First-principles data

- ZrW2VSi4 (Pm): AM05 atomic volume 14.5 Å^3/atom
- scandium orthoniobate (ScNbO4) (P-4m2, tetragonal), external pressure of 3 GPa: PBE0 calculated band gap 4.00 eV; vs lab value: ScNbO4 (monoclinic wolframite-type, P2/c) at ambient pressure: band gap = 4.8 eV (powder, UV-vis diffuse reflectance)
- TiTaO4 (Cmmm): PBEsol atomic volume 11.1 Å^3/atom
- Al2YLaO6 (R32, rhombohedral), (0001) biaxial strain, ε = -1.2%: r²SCAN calculated lowest direct band-gap energy E_dir 5.205 eV